According to WC, ordered Sn₀.₅Ge₀.₅S₂ [P4̄2c] (using the SnGeSe₄ cell parameters) has a computed electronic band gap of 1.1 eV. At the r2SCAN level, C₆H₄F₈N₂O₆ [P1̄] (remark: doubtful: it includes the strain energy of another functional's geometry) shows an E_form of -0.9 eV/atom. At the MGGAC level, Sc₂Ni₂O₇ [Fd3̄m] shows a hole effective mass (harmonic mean over directions) of 1.308 mₑ. At the PBEsol level, cobalt metaphosphate [P3̄1m] (remark: not the ground state) shows a C44 of 70.97 GPa, a maximum local spin moment of 2.629 Bohr magnetons, a Poisson's ratio νH in the Hill approximation of 0.268, a vL (polycrystal) of 8.678 km/s, a transverse elastic wave velocity in the polycrystal of 4.888 km/s and a Debye characteristic temperature from elastic data of 791.0 K. At the HSE06 level, Mg₅HgS₄Se₂ [P3m1] (under biaxial strain of -1.5% in the (112̄0) plane) shows a computed minimum direct energy gap of 2.231 eV, a median optical excitation energy of 7.562 eV, an E(ε) − E(0) of 2.634 meV/atom and a mean in-plane stress (negative in compression) of -1.110 GPa. According to PBEsol, ordered Ga₀.₂₅In₀.₇₅P₀.₅Sb₀.₅ [Amm2] has a bulk modulus B0 of 55 GPa. According to HSE06+D3, AsNS₂Cl₆ [Immm] has an electron effective mass m* of 0.75 mₑ. According to TPSSh, CaBi₂TiO₆ [R3] has a computed minimum direct energy gap of 4.031 eV. According to GFN1-xTB (tight binding), Mo3S4Se2 [Cm] (remark: doubtful: it relaxed to a cell whose proportions differ from the given one's by over 8%) has a volume per atom of 18 Å³ per atom. According to PBEsol, Sr2RuFeSe6 [C2/m] (remark: not the ground state) has an E_form of -0.7 eV/atom. At the HSE06+D3 level, C₃₀H₁₈ [C2/c] (at a pressure of 2 GPa) shows a computed electronic band gap of 1.6 eV. According to r2SCAN+D3(BJ), osmium(VIII) oxide [I4̄2m] (at a pressure of 4 GPa) has a volume per atom of 13 Å³ per atom. In the lab, OsO4 (C2) at ambient pressure shows a volume of 16.43 Å³/atom (diffraction). At the HSE06 level, Cs3In3As2 [R-3m] (remark: doubtful: the average over energy may be far from the value at the Fermi level itself, and can even change the other way) shows a density of states within about 0.2 eV of the Fermi energy of 0.873 states/eV per atom. At the TPSS level, AuAg₅Sn₆ [P3̄m1] shows a density of states within about 0.4 eV of the Fermi energy of 0.362 states/eV per atom. At the vdW-DF-cx level, HfAu₄Hg [C2/m] shows a density of states within about 0.2 eV of the Fermi energy of 0.334 states/eV per atom. According to r2SCAN, CsGeTaS₅ [P1̄] (at a pressure of 1 GPa) has an a of 7.029 angstrom, a length of lattice vector b of 7.156 angstrom, a c-axis lattice parameter of 9.199 angstrom, a crystal density of 4.392 g/cc, a mean distance to the closest neighbouring atom of 2.411 angstrom and a shortest S–neighbor distance in the first coordination shell of 2.188 angstrom. Experiment gives CsGeTaS5 (P-1) a = 7.012, b = 7.202, c = 9.267 Å (cell quoted from ICSD entry 417875, on the paper's own axes). Experiment gives CsGeTaS5 (triclinic, P-1) at ambient pressure a density of 4.363 g/cm³ (calculated from X-ray cell). At the PBEsol level, KBe₄As₃ [P4/mmm] shows a bulk modulus B0 of 48 GPa. At the r2SCAN level, sodium lanthanum titanate [P4/mmm] (using the NaLaSn₂O₆ cell parameters) (remark: doubtful) shows an electron effective mass m* of 0.75 mₑ. According to r2SCAN, InB5P3Sb3 [P3m1] has a volume per atom of 17 Å³ per atom. According to PBEsol, AgCd₂AlSe₄ [Cm] (uniaxial strain ε = -1.5% along [100]) has a volume per atom of 26 Å³ per atom. At the HSE06 level, Pb2SnZnTe4 [Pm] shows a computed electronic band gap of 1.3 eV. According to TASK, manganese orthotellurate [R3̄] has a computed electronic band gap of 1.4 eV. As measured, Mn3TeO6 (R-3) has a band gap of 2.6 eV (powder, UV-vis diffuse reflectance). At the HSE06 level, Au5NiP [P4/mmm] (remark: without LO-TO splitting) shows a highest Γ-point phonon frequency of 190 cm⁻¹. At the HSE06 level, ordered Mg₀.₂₅Hg₀.₂₅Zn₀.₅Te₀.₂₅Se₀.₇₅ [Cm] (under biaxial strain of -3% in the (001) plane) shows a computed minimum direct energy gap of 1.702 eV, a hole effective mass (harmonic mean over directions) of 0.298 mₑ, an E(ε) − E(0) of 9.670 meV/atom and a mean in-plane stress (negative in compression) of -1.905 GPa. According to MACE-MPA-0+D3(BJ) (machine-learned potential), N [P-1] has a volume per atom of 23 Å³ per atom. At the PBEsol level, VCo₄Ga₃ [Cmmm] (Cmmm chemical order, 42% hetero-pairs) shows a volume per atom of 12 Å³ per atom. At the PBEsol level, ordered SnS₀.₄Se₀.₄Te₀.₂ [R3m] (under biaxial strain of +0.8% in the (101̄0) plane) shows a volume per atom of 26 Å³ per atom. According to PBEsol, Co₄AlB [I422] (parallel magnetic moments) has a density of states within about 0.4 eV of the Fermi energy of 1.159 states/eV per atom, a spin polarisation in the vicinity of the Fermi level of -51.26 % and a maximum local spin moment of 0.964 Bohr magnetons. According to LDA, PbSn₂Se₃ [P3̄m1] has an E_form of -0.5 eV/atom. According to PBEsol, Sc₃Zr₃MnSb₂ [P6̄2m] (at a pressure of 3 GPa) has a computed electronic band gap of 0.0 eV. According to WC, UReB₃ [P6₃/mmc] (uniaxial strain ε = +2.4% along [112̄0]) has a density of states within about 0.2 eV of the Fermi energy of 0.749 states/eV per atom. At the HSE06 level, VB₄ [Immm] shows a Debye characteristic temperature from elastic data of 1315 K.